Crystal & Space group & System & measured & Theory & Volume [Å³ per atom] \\
\hline
TaMoS$_{3}$Se & No. 156 & - & - & r2SCAN+rVV10 & 19.5 \\
B4 MgO & - & - & MgO (Fm-3m): volume = 9.34 Å³/atom (296 K, diffraction) & SCAN & 11.7 \\
osbornite (TiN) & - & +0.75% biaxial strain in the (001) plane & unstrained TiN (Fm-3m): volume = 9.51 Å³/atom (diffraction) & PET-OMat-S (machine-learned potential) & 9.7 \\
Ba$_{3}$Al$_{2}$Si$_{2}$ & No. 71 & - & volume = 29.86 Å³/atom (diffraction) & PET-MAD-S 1.6 (machine-learned potential) & 31.4 \\
ZrAlC$_{2}$ & No. 123 & - & - & r2SCAN & 11.7 \\
RbKCa2F6 & Fm-3m & - & - & WC & 17.1 \\
Sr$_{2}$ZrTiO$_{6}$ & No. 87 & at 2 GPa & - & PET-OMAD-S (machine-learned potential) & 12.5 \\
MnFePtCo & No. 99 & - & - & PBE & 13.2 \\
B2 CoFe & - & -1% uniaxial strain along [110] & unstrained CoFe (Pm-3m): volume = 11.66 Å³/atom (diffraction) & MEAM (force field) & 11.6 \\
ZnPbO$_{2}$ & No. 99 & -1% uniaxial strain along [100] & - & rev-vdW-DF2 & 16.4 \\
Zr$_{3}$Ta$_{3}$Ga$_{4}$ & No. 38 & - & - & PBE & 18.3 \\
WMo3Se8 & P-6m2 & -1% uniaxial strain along [1-100] & - & PBE+D3(BJ) & 19.6 \\